Simulation summary

| crystal | symmetry | case | theory | remark | result | experiment |
|---|---|---|---|---|---|---|
| MgZnGa4O8 | F-43m | - | SevenNet-l3i5 (machine-learned potential) | - | volume 10.8 Å³ per atom | - |
| HfV2O6 | C222 | FM spin arrangement | DFT-LDA | - | magnetic moment 0.21 μB per atom | - |
| Hf2Zr3CN4 | R-3m | - | DFT (PBEsol) | - | volume 11.8 Å³ per atom | - |
| 4H-SiC | - | +2% biaxial strain parallel to (0001) | DFT (PBE) | - | lowest optical phonon at the zone centre (negative if imaginary) 190.6 cm⁻¹; mean electronic relative permittivity 7.229 | unstrained SiC (4H, P63mc): electronic permittivity 6.78 (along c) |
| Hf3V2Sn3 | P63/mcm | - | DFT (PBE) | - | magnetic moment 0.00 μB per atom | - |
| ScInAl2N4 | I-4 | ε_[001] = -1.2%, uniaxial | PET-OMAD-S (machine-learned potential) | - | energy relative to the unstrained cell 0.546 meV/atom; uniaxial stress, positive in tension -1.148 GPa | - |
| HfZr3O8 | P2 | - | DFT (PBEsol) | doubtful: it includes the strain energy of another functional's geometry | formation energy -3.50 eV per atom | - |
| HfSSe | P3m1 | - | PBE+D3(BJ) | - | volume 23.0 Å³ per atom | - |
| PtInGa | F-43m | - | DFT (r2SCAN) | - | density of states within about 0.2 eV of the Fermi level 0.366 states/eV per atom; mean Fermi velocity 11.34 10⁵ m/s | - |
| GeSiO4 | P321 | uniaxial [0001] strain of +2%, laterally clamped | DFT (PBEsol) | - | mean distance to the nearest neighbour 1.686 Å; shortest distance from Si to its first shell of neighbours 1.632 Å; longest distance from Si to its first shell of neighbours 1.633 Å | - |
| YZr2Ni3Al3 | Imm2 | +1.2% biaxial strain parallel to (001) | DFT (PBE) | doubtful | energy relative to the unstrained cell 3.106 meV/atom | - |
| Sn5S3Se2 | Imm2 | - | hybrid DFT (HSE06) | - | calculated band gap 0.31 eV | SnS0.60Se0.40 (alloy, Pnma): band gap 1.13 eV (nanostructure, diffuse reflectance) |
| Sr3HfZr2O9 | P4/mmm | ε_[001] = +2%, uniaxial | DFT (r2SCAN) | - | hole mass (harmonic mean over directions) 1.317 m_e; energy relative to the unstrained cell 5.178 meV/atom; uniaxial stress, positive in tension 5.866 GPa | - |
| α-CsPbI3 | - | - | DFT-LDA | - | calculated smallest direct gap 0.935 eV | - |
| VNiGe2Si2 | F222 | - | DFT (PBEsol) | - | density of states within about 0.2 eV of the Fermi level 0.822 states/eV per atom | - |
| TlPbI3 | Pm-3m | - | PET-OMAD-S (machine-learned potential) | - | lowest optical phonon at the zone centre (negative if imaginary) -45.29 cm⁻¹ | - |
| Ta3MnS6 | P63/mcm | - | DFT-LDA | - | density of states within about 0.4 eV of the Fermi level 0.424 states/eV per atom | - |
| Cr3Fe3Sn2 | P-6m2 | ε_[0001] = +2%, uniaxial | DFT (PBE) | - | magnetic moment 0.90 μB per atom | - |
| In2SeS | P-6m2 | - | PBE+D3(BJ) | - | volume 27.5 Å³ per atom | - |
| Sc3InAlN5 | R3m | +3.6% biaxial strain parallel to (0001) | DFT-LDA | - | volume 11.2 Å³ per atom | - |
| delafossite CuScO2 | R-3m | P = 6 GPa | DFT (PBE) | - | volume 12.7 Å³ per atom | CuScO2 (R-3m) at ambient pressure: volume 12.75 Å³/atom (diffraction) |
| Ta2TiMoS8 | Pmm2 | - | r2SCAN+D3(BJ) | - | density of states within about 0.4 eV of the Fermi level 0.561 states/eV per atom | - |
| IrAl5Cu | P-6m2 | - | DFT (PBE) | doubtful: the k-mesh, or the interpolation on it, may be too coarse | volume 15.3 Å³ per atom | - |
| Au6SbAsO8 | P23 | - | DFT (PBEsol) | - | formation energy -0.16 eV per atom | - |